DFT results

crystal  space group  experimental value  method  atomic volume [Å³ per atom]
BeZn3S3Se  Cm  -  DFT (PBEsol)  18.7
tetragonal HfZrSi2O8  #119  -  MACE-MPA-0 (machine-learned potential)  11.2
tetragonal MgCdSi2As4  #82  -  DFT (PBEsol)  23.5
FeB-type YPt  -  -  PW91  22.2
orthorhombic ScTaGaAl  #25  -  MACE-MPA-0 (machine-learned potential)  17.3
layered perovskite Sr2RuO4  -  volume = 13.55 Å³/atom (100 K, diffraction)  DFT (PBE)  13.9
monoclinic Al7InGa2As4Sb6  #6  -  DFT (PBEsol)  27.1
orthorhombic MgSnGe2O4  #38  -  DFT-LDA  14.9